r²SCAN (on a learned potential's structures, which DFT didn't relax again where its forces were small, with any size correction from that potential's own relaxations) run on tetragonal MgZnO2 (space group P4/mmm, #123), ion: H, by: interstitial, directions: 3 finished: 3D migration barrier of interstitial H = 0.49 eV
r2SCAN run on cubic Y2Rh6B (space group Fm-3m, #225), neutral yttrium monovacancy finished: net magnetic moment of the vacancy supercell relative to the pristine supercell = 0.00 μB
HSEsol run on zinc-blende InAs (space group F-43m) finished: V/N = 27.7 Å³/atom; vs measured: volume = 27.79 Å³/atom (diffraction)
PBEsol run on rhombohedral Zr2Ir3AlGe (space group R3m, #160) finished: net magnetization = 0.00 μB/atom